First-principles data

U-Sn compound USn [No. 166] / DFT (PBEsol) / minimum optical phonon frequency ω_min at the Γ point (imaginary modes negative) 60.57 cm⁻¹
cesium potassium titanium fluoride Cs₂KTiF₆ [No. 225], -1.5% biaxial strain in the (111) plane / MS-PBEl (remark: doubtful: the cells may be in different spin or electronic states, so their differences needn't come from the stated change) / DOS within ~0.2 eV of EF 0.559 states/eV per atom
Ir2Rh3Ag [P3m1] / r2SCAN meta-GGA / a-axis length 2.732 angstrom / unit-cell edge length c 13.48 angstrom / mass density 15.26 g cm⁻³ / avg. NN distance rNN 2.675 angstrom / shortest Rh–neighbor distance in the first coordination shell 2.657 angstrom / largest Rh–ligand distance in the first coordination shell 2.874 angstrom
gadolinium trifluoride (GdF₃) [No. 176] / HSE06 hybrid DFT / net magnetic moment μ 1.75 Bohr magnetons per atom; vs expt.: GdF3 (Pnma): saturation moment per atom = 1.75 μB (powder, 2 K, VSM magnetometry)
C₁₄H₈Se₂ [No. 61], at 2 GPa / r2SCAN+D3(BJ) / calculated minimum direct band gap 2.422 eV
post-aragonite CaCO3 [Pmmn] / rSCAN / average volume per atom 10.4 Å³/atom; vs expt.: CaCO3 (R-3c): volume = 12.27 Å³/atom (diffraction)
Fe-Pt-Ni compound Fe₅Pt₄Ni [No. 123], +1.5% uniaxial strain along [001], other dimensions held / BEEF-vdW / DOS within ~0.2 eV of EF 0.660 states/eV per atom / spin polarisation in the vicinity of the Fermi level -46.18 % / maximum spin magnetic moment on a single atom 2.878 μ_B
ordered Mg₀.₅Zn₀.₅S [No. 6] / HSEsol (remark: doubtful: it includes the strain energy of another functional's geometry) / relative energy E_rel (reference: Cm ordering) 3.144 meV atom⁻¹
Ca3W2O7 [I4/mmm] / DFT-LDA (remark: doubtful: it includes the strain energy of another functional's geometry) / heat of formation -2.79 eV atom⁻¹
indium gallium magnesium oxide InGaMgO₄ [No. 160] / DFT (PBEsol) / heat of formation -2.11 eV atom⁻¹
ordered In₀.₇₅Ga₀.₂₅P₀.₅As₀.₅ [No. 35] / HSE06 hybrid DFT / a-axis length 8.318 angstrom / b lattice parameter 8.346 angstrom / unit-cell edge length c 5.896 angstrom / mass density 5.079 g cm⁻³ / avg. NN distance rNN 2.486 angstrom
cobalt nickel vanadium arsenide CoNiV₂As₄ [No. 164], on the lattice of CoNiV2P4 / vdW-DF3-opt2 / DOS within ~0.2 eV of EF 0.507 states/eV per atom
Mn₂Ru₂PdPt₅Ni₆ [No. 42] / PET-OMat-S (machine-learned potential) (remark: without LO-TO splitting) / ω_max(Γ) 248 cm⁻¹
C₂₄H₁₆S₂ [No. 14] / HSE06+D3 / effective mass of electrons 1.96 mₑ
CaCuFeP2 [I-4m2] / PBEsol+DMFT (remark: not the ground state) / largest long-lived d-shell local moment in the paramagnetic state 1.330 μ_B / largest instantaneous d-electron local moment 1.992 μ_B / quasiparticle mass enhancement 2.924
MgHf4N5 [I4/m] / MS0 / DOS within ~0.2 eV of EF 0.199 states/eV per atom
GdAuOSe [No. 129] / r2SCANh / net magnetic moment μ 1.75 Bohr magnetons per atom
copper hafnium fluoride CuHfF₆ [No. 148] / HSE06 hybrid DFT / maximum spin magnetic moment on a single atom 0.892 μ_B
FeNi3 [I4/mmm] / PBEsol+DMFT (remark: not the ground state) / largest long-lived d-shell local moment in the paramagnetic state 2.399 μ_B / largest instantaneous d-electron local moment 2.668 μ_B
hafnium molybdenum tin sulfide HfMoSn₂S₈ [No. 12], -0.8% biaxial strain in the (001) plane / PET-OMAD-S (machine-learned potential) / average volume per atom 22.0 Å³/atom
NaMg₂AlSeS₃ [No. 8] / r2SCAN meta-GGA / average volume per atom 23.4 Å³/atom
3R-copper gallium oxide, +2.25% shear strain between [1-100] and [0001] / PBEsol+D3 / effective mass of electrons 0.44 mₑ
Mn-Co-Ni compound MnCoNi₄ [No. 47] / MACE-MPA-0 (machine-learned potential) / G_Hill 88.52 GPa / polycrystalline Young's modulus (Hill) 226.8 GPa / Poisson's ratio (Hill) 0.281 / polycrystalline longitudinal sound velocity 5.824 km/s / polycrystalline shear wave velocity 3.215 km/s / θD from elastic constants 475.8 K
vanadium indium fluoride VInF₃ [No. 221] / MACE-MPA-0 (machine-learned potential) / average volume per atom 15.8 Å³/atom